Simulation summary

Within r2SCAN, trigonal TaNbSi [P3m1] is found to have a c13 of 140.8 GPa, a c33 of 279.2 GPa, a c44 of 77.42 GPa, an intraband plasma frequency ωp (isotropic average) of 4.702 eV, a basal-plane Drude plasma energy ħω_p of 4.992 eV and a ħω_p,c of 4.062 eV.

Within PBEsol, AuCuGe2 [P-3m1] is found to have a c13 of 74.75 GPa, a c33 of 213.2 GPa, a c44 of 36.78 GPa, an intraband plasma frequency ωp (isotropic average) of 7.697 eV, a basal-plane Drude plasma energy ħω_p of 8.204 eV and a ħω_p,c of 6.565 eV.

hexagonal TiS [P-6m2] was studied in PBEsol, where its c13 equals 101.1 GPa, its c33 equals 353.5 GPa, its c44 equals 160.4 GPa, its Poisson's ratio (Hill) equals 0.211, its speed of sound (longitudinal, polycrystalline) equals 8.127 km s⁻¹ and its transverse wave speed cT in a polycrystalline solid equals 4.920 km s⁻¹.

TaRuNiAl [P4mm] was studied in r2SCAN, where its c13 equals 198.8 GPa, its c33 equals 258.0 GPa, its c44 equals 84.98 GPa, its Poisson's ratio (Hill) equals 0.362, its speed of sound (longitudinal, polycrystalline) equals 5.150 km s⁻¹ and its transverse wave speed cT in a polycrystalline solid equals 2.395 km s⁻¹.

Within PBEsol, rhombohedral NaScSe2 [R-3m] is found to have a c13 of 25.78 GPa, a c33 of 70.11 GPa, a c44 of 27.02 GPa, a Poisson's ratio (Hill) of 0.238, a speed of sound (longitudinal, polycrystalline) of 4.548 km s⁻¹ and a transverse wave speed cT in a polycrystalline solid of 2.666 km s⁻¹.

Within PBEsol, hexagonal TiMoN2 [P-6m2] is found to have a c13 of 146.1 GPa, a c33 of 766.4 GPa, a c44 of 223.2 GPa, an intraband plasma frequency ωp (isotropic average) of 2.183 eV, a basal-plane Drude plasma energy ħω_p of 2.481 eV and a mean ρ0 × λ over crystal directions of 25.60 10⁻¹⁶ Ω m².

Within r2SCAN, tetragonal TiHfCO [P4/mmm] is found to have a c13 of 87.13 GPa, a c33 of 549.2 GPa, a c44 of 118.1 GPa, a Poisson's ratio (Hill) of 0.242, a speed of sound (longitudinal, polycrystalline) of 6.909 km s⁻¹ and a transverse wave speed cT in a polycrystalline solid of 4.029 km s⁻¹.

trigonal ordered Ga0.5Al0.5P [P3m1] was studied in PBEsol, where its c13 equals 41.11 GPa, its c33 equals 180.4 GPa, its c44 equals 38.53 GPa, its Poisson's ratio (Hill) equals 0.265, its empirically estimated Vickers hardness equals 7.210 GPa and its speed of sound (longitudinal, polycrystalline) equals 6.782 km s⁻¹.

Within PBEsol, hexagonal ScS [P63/mmc] is found to have a c13 of 83.84 GPa, a c33 of 203.8 GPa, a c44 of 93.95 GPa, an intraband plasma frequency ωp (isotropic average) of 4.028 eV, a basal-plane Drude plasma energy ħω_p of 3.717 eV and a ħω_p,c of 4.586 eV.

Within PBEsol, tetragonal TiCuCoAl [P4mm] is found to have a c13 of 136.5 GPa, a c33 of 217.1 GPa, a c44 of 102.1 GPa, an intraband plasma frequency ωp (isotropic average) of 4.178 eV, a basal-plane Drude plasma energy ħω_p of 4.421 eV and a ħω_p,c of 3.642 eV.

tetragonal TiTaC2 [P4/mmm] was studied in PBEsol, where its c13 equals 111.2 GPa, its c33 equals 718.6 GPa, its c44 equals 196.1 GPa, its Poisson's ratio (Hill) equals 0.203, its speed of sound (longitudinal, polycrystalline) equals 7.829 km s⁻¹ and its transverse wave speed cT in a polycrystalline solid equals 4.780 km s⁻¹.

tetragonal BGa2AlN4 [P-42m] was studied in PBEsol, where its c13 equals 167.5 GPa, its c33 equals 332.1 GPa, its c44 equals 188.2 GPa, its Poisson's ratio (Hill) equals 0.242, its empirically estimated Vickers hardness equals 21.25 GPa and its speed of sound (longitudinal, polycrystalline) equals 9.047 km s⁻¹.

Al2PSb [P-4m2] was studied in PBEsol, where its c13 equals 50.64 GPa, its c33 equals 99.54 GPa, its c44 equals 44.86 GPa, its Poisson's ratio (Hill) equals 0.275, its empirically estimated Vickers hardness equals 5.384 GPa and its speed of sound (longitudinal, polycrystalline) equals 5.734 km s⁻¹.

rhombohedral ZnSiN2 [R-3m] was studied in PBEsol, where its c13 equals 103.4 GPa, its c33 equals 502.9 GPa, its c44 equals 65.16 GPa, its Poisson's ratio (Hill) equals 0.285, its speed of sound (longitudinal, polycrystalline) equals 8.448 km s⁻¹ and its transverse wave speed cT in a polycrystalline solid equals 4.632 km s⁻¹.

Ru2RhAg [P3m1] was studied in r2SCAN, where its c13 equals 113.2 GPa, its c33 equals 352.1 GPa, its c44 equals 57.70 GPa, its intraband plasma frequency ωp (isotropic average) equals 6.855 eV, its basal-plane Drude plasma energy ħω_p equals 7.595 eV and its ħω_p,c equals 5.059 eV.

Within PBEsol, tetragonal rutile SnO2 is found to have a c13 of 142.4 GPa, a c33 of 401.6 GPa, a c44 of 88.79 GPa and a Poisson's ratio (Hill) of 0.302. In the lab, SnO2 (P42/mnm) shows a C13 of 155.5 GPa (cassiterite (rutile structure), 298 K), a C33 of 449.6 GPa (cassiterite (rutile structure), 298 K), a C44 of 103.1 GPa (single crystal, 300 K) and a Poisson's ratio of 0.291 (polycrystal, 293 K).

Within PBEsol, tetragonal PbTiO3 [P4mm] is found to have a c13 of 78.82 GPa, a c33 of 54.92 GPa, a c44 of 57.82 GPa, a Poisson's ratio (Hill) of 0.263, a speed of sound (longitudinal, polycrystalline) of 4.300 km s⁻¹ and a transverse wave speed cT in a polycrystalline solid of 2.438 km s⁻¹. In experiments on it, the C13 is 99 GPa (single crystal, Brillouin scattering), the C33 is 105 GPa (single crystal, Brillouin scattering), the C44 is 65.1 GPa (Brillouin scattering) and the Poisson's ratio is 0.2 (perovskite, ceramic, approximate).

hexagonal MgCu2 [P6/mmm] was studied in r2SCAN, where its c13 equals 52.17 GPa, its c33 equals 121.0 GPa, its c44 equals 31.45 GPa, its intraband plasma frequency ωp (isotropic average) equals 8.736 eV, its basal-plane Drude plasma energy ħω_p equals 8.799 eV and its ħω_p,c equals 8.608 eV.

Within PBEsol, rhombohedral TaGeC2 [R3m] is found to have a c13 of 87.78 GPa, a c33 of 358.4 GPa, a c44 of 47.87 GPa, an intraband plasma frequency ωp (isotropic average) of 4.133 eV, a basal-plane Drude plasma energy ħω_p of 3.899 eV and a ħω_p,c of 4.566 eV.

tetragonal Rh2CuAl [P4/mmm] was studied in LDA, where its c13 equals 195.3 GPa, its c33 equals 312.9 GPa, its c44 equals 139.0 GPa, its Poisson's ratio (Hill) equals 0.326, its speed of sound (longitudinal, polycrystalline) equals 6.036 km s⁻¹ and its transverse wave speed cT in a polycrystalline solid equals 3.068 km s⁻¹.

Within PBEsol, tetragonal RuCoSi2 [P4/mmm] (on the lattice of RuCoAl2) is found to have a c13 of 123.8 GPa, a c33 of 249.4 GPa, a c44 of 46.57 GPa, a Poisson's ratio (Hill) of 0.352, a speed of sound (longitudinal, polycrystalline) of 5.891 km s⁻¹ and a transverse wave speed cT in a polycrystalline solid of 2.815 km s⁻¹.

AgCuAl [P3m1] was studied in PBEsol, where its c13 equals 79.43 GPa, its c33 equals 218.7 GPa, its c44 equals 36.51 GPa, its intraband plasma frequency ωp (isotropic average) equals 7.624 eV, its basal-plane Drude plasma energy ħω_p equals 7.357 eV and its ħω_p,c equals 8.131 eV.

Within PBEsol, TiMoN [R3m] is found to have a c13 of 173.8 GPa, a c33 of 436.4 GPa, a c44 of 18.41 GPa, an intraband plasma frequency ωp (isotropic average) of 4.276 eV, a basal-plane Drude plasma energy ħω_p of 4.340 eV and a ħω_p,c of 4.144 eV.

Within PBEsol, HfNbCSi [P4/mmm] is found to have a c13 of 62.22 GPa, a c33 of 465.2 GPa, a c44 of 71.61 GPa, a Poisson's ratio (Hill) of 0.256, a speed of sound (longitudinal, polycrystalline) of 6.044 km s⁻¹ and a transverse wave speed cT in a polycrystalline solid of 3.462 km s⁻¹.